{"compound": "BaOsO3", "space_group": "Pm-3m", "system": "at 16 GPa", "experimental value": "BaOsO3 (Pm-3m) at ambient pressure: a = 4.026 Å (polycrystal)", "method": "r²SCAN", "unit cell dimension a [Å]": 3.924, "mass density [g/cm^3]": 10.32, "mean nearest-neighbour distance [Å]": 2.124, "minimum first-shell coordination distance d_min of O [Å]": 1.962, "longest O–X distance (X = first-shell neighbor) [Å]": 1.962, "relative volume change [%]": -6.573}